First-principles data

[vdW-DF2] Ga4PAsSb2 [Pmm2, #25], neutral Ga-on-P antisite defect, vs. pure elements, 32 atoms/cell (remark: doubtful: it includes the strain energy of another functional's geometry): formation energy = 1.2 eV
[HSE06] V4AlSe8 [F-43m], neutral Se interstitial, 26-atom cell, from the pure elements (remark: doubtful: it includes the strain energy of another functional's geometry): formation energy = 1.1 eV
[PBEsol+SOC] PbClBr [Pnma], In substituting for Pb, 1 in 8: net spin moment of the cell = 0.997 μB, largest spin moment on one atom = 0.357 μB, largest orbital moment on one atom, in size = 0.005 μB
[PBEsol] Nb2V3Tl [Amm2, #38]: density of states within about 0.4 eV of the Fermi level = 0.945 states/eV per atom, highest zone-centre vibration of the computed cell = 301.2 cm⁻¹, energy of mixing from V5Tl and Nb5Tl in the Cmmm structure = 71.45 meV/atom
[r2SCAN+rVV10] Cd7ZnSe5Te3 [P3m1], Bi substituting for Se (site 3 of 5), 1 in 15: substitution energy = 2.7 eV
[PBEsol] hexagonal close-packed Ni, Sn substitutional, substitution level 1/36: density of states within about 0.4 eV of the Fermi level = 1.602 states/eV per atom, spin polarisation near the Fermi level = -64.70 %, largest spin moment on one atom = 0.692 μB
[r2SCAN] RuCo2Cu4Au2 [Immm, #71]: spin polarisation near the Fermi level = -53.73 %, largest spin moment on one atom = 2.149 μB
[r2SCAN+rVV10] Sb8Se3 [C2/m], neutral Sb vacancy (site 1 of 4), 44-atom cell: density of states within about 0.4 eV of the Fermi level = 0.217 states/eV per atom
[MACE-MPA-0 (machine-learned potential)] CrZrTaC3 (010) [Imm2, #44], 6.7 Å thick: surface energy = 1.8 J/m²
[LDA] Sc2Pt2In [P4/mbm], (101) surface, 12.1 Å film (remark: doubtful: it includes the strain energy of another functional's geometry): surface energy = 1.8 J/m²
[OFR2] SrCrNiP2 [I-4m2, #119], neutral vacant Sr site, 25-atom simulation cell: density of states within about 0.4 eV of the Fermi level = 0.464 states/eV per atom, spin polarisation near the Fermi level = 2.87 %, net spin moment of the cell = 6.964 μB, largest spin moment on one atom = 1.755 μB
[MACE-MPA-0 (machine-learned potential)] Cu2Al2STe3 [C2, #5], substitutional P impurity at the S site, substitution level 1/4: substitution energy = 0.9 eV
[r2SCAN+rVV10] wurtzite-derived Zn2PN3, substitutional Co impurity at the P site, substitution level 1/6: substitution energy = 4.9 eV
[HSE06] Pb3Se2Te [P-3m1, #164], neutral vacant Te site, 24-atom simulation cell: theoretical gap between filled and empty levels = 0.000 eV
[HISS] Mg2Zn2Al, (100) thin film, thickness ≈ 13 Å, indices referred to the ordered cell, Ca substituted for the outermost Mg: density of states within about 0.2 eV of the Fermi level = 0.344 states/eV per atom
[SCAN+rVV10] CsPb2Cl5 [Immm, #71], neutral vacant Cs site, 32-atom simulation cell: theoretical widest gap near the Fermi level = 3.675 eV, theoretical gap between filled and empty levels = 0.000 eV [lab value: undoped CsPb2Cl5 (tetragonal layered, I4/mcm): optical gap = 4.27 eV (optical absorption)]
[r2SCAN] V3CoNi2 (110) [P4/mmm, #123], 7.1 Å thick: mean distance to the nearest neighbour = 2.411 Å, distance between the film's outermost nuclei = 5.391 Å, shortest distance between two atoms = 2.356 Å
[r2SCAN] Sc3Ag4Ge2 [P31m, #157], neutral native Ag interstitial, 27-atom simulation cell: density of states within about 0.4 eV of the Fermi level = 0.383 states/eV per atom
[HSE06] HfPd3Al2 (10-10) [P-3m1, #164], 3.8 Å thick (remark: doubtful: it includes the strain energy of another functional's geometry): surface energy = 1.8 J/m²
[LAK] SrO3 [Aea2, #41]: formation energy = -1.6 eV per atom
[r2SCAN] In2GaAlP4 [Pc, #7]: lattice constant a = 6.979 Å, lattice constant b = 8.037 Å, lattice constant c = 6.956 Å
[HSE06] stannite-type CuMn2InSe4, substitutional Cr impurity at the Mn site, substitution level 1/8 (remark: doubtful): theoretical widest gap near the Fermi level = 1.658 eV
[HSE06] InAl3P3As [Cm, #8]: theoretical widest gap near the Fermi level = 2.170 eV, theoretical gap between filled and empty levels = 2.170 eV
[r2SCAN] Fe11Co5 [P4/mmm], neutral Fe vacancy (site 3 of 4), 32-atom cell: mean outward shift of the defect site's first shell of neighbours = -0.082 Å, largest shift of a host atom = 0.082 Å